DFT-HSE06 run on In2Ga3O6N (Imm2) finished: calculated bandgap = 2.50 eV
DFT-r2SCAN run on triclinic Al7 O23 P5 (P1) finished: calculated bandgap = 5.51 eV
an optimally tuned hybrid with spin-orbit coupling run on chalcopyrite AgGaSe2 finished: calculated bandgap = 1.71 eV [experimental value: band gap 1.8 eV (chalcopyrite, 298 K, direct)]
r²SCAN+rVV10 run on tetragonal Po1 Sn5 Te4 (I4mm) (remark: without spin-orbit coupling) finished: calculated bandgap = 0.31 eV
DFT-HSE06 run on cubic Al2 O12 Si3 Sr3 (Ia-3d) finished: calculated bandgap = 6.40 eV
r²SCAN+rVV10 run on LiLuMg18Se16S4 (P4/m) finished: calculated bandgap = 2.45 eV
DFT-HSE06 run on rhombohedral Mg1 Nd3 O14 Pb1 Sb3 (R-3m) (remark: 4f levels left out) finished: calculated bandgap = 3.11 eV
DFT-HSE06 run on monoclinic Ca6 K2 O15 Si4 (P2/c) finished: calculated bandgap = 6.66 eV
DFT-r2SCAN run on HfMo3O8 (P3m1) finished: calculated bandgap = 1.05 eV
DFT-HSE06 run on BiSb3Te6 (R3m) finished: calculated bandgap = 0.54 eV [experimental value: BiSb3Te6 (alloy, R-3m): band gap 0.17 eV (FTIR absorption edge)]
HSE06+D3 run on rhombohedral P2 S1 Te2 (R-3m) finished: calculated bandgap = 0.60 eV
r²SCAN+U run on monoclinic nickel platinum oxide (NiPt2O6) (C2/c) finished: calculated bandgap = 1.26 eV
evGW0 run on chalcopyrite BeCN2 finished: calculated bandgap = 6.01 eV
DFT-HSE06 run on rhombohedral zinc indium aluminum oxide (Zn3InAlO6) (R3m) finished: calculated bandgap = 3.11 eV
DFT-r2SCAN run on cubic As1 Si1 V6 (Pm-3) finished: calculated bandgap = 0.00 eV
DFT (LDA) run on cubic intermetallic Cu3In (Fm-3m) finished: calculated bandgap = 0.00 eV